## NbMoN2 in P-3m1, trigonal
MACE-MPA-0 (machine-learned potential) results
enthalpy of formation: -0.7 eV atom⁻¹

## Sn2GeSe6 in P-31m, trigonal, at 4.5 GPa
SevenNet-0+D3(BJ) (machine-learned potential) results
remark: without LO-TO splitting
highest Γ-point phonon frequency: 227 cm-1

## fcc Pt
DFT (LDA) results
remark: doubtful
mass per unit volume: 22.02 g cm⁻³
average nearest-neighbor distance: 2.750 Å
mean distance between the platinum site and the 12 closest atoms: 2.750 Å
observed: density = 21.4 g/cm³ (cubic)

## SiCO4 in P4/nbm
DFT-PBE results
V/N: 7 Å³ per atom

## smithsonite (ZnCO3) in R-3c, rhombohedral, +1.5% biaxial strain in the (0001) plane, other dimensions held
DFT-PBEsol results
εs: 11
observed: unstrained ZnCO3 (smithsonite, R-3c): static permittivity = 9.5

## LiNbO2 in P63/mmc, hexagonal, +0.5% biaxial strain in the (0001) plane
DFT-PBE results
V/N: 10 Å³ per atom
observed: unstrained LiNbO2 (P63/mmc): volume = 9.66 Å³/atom (diffraction)

## Co4HfTaGe4 in Cmmm, orthorhombic
MACE-MPA-0 (machine-learned potential) results
remark: without LO-TO splitting
highest Γ-point phonon frequency: 341 cm-1

## Mn2PCl in P3m1, trigonal
DFT (LDA) results
remark: doubtful: it includes the strain energy of another functional's geometry
enthalpy of formation: 0.1 eV atom⁻¹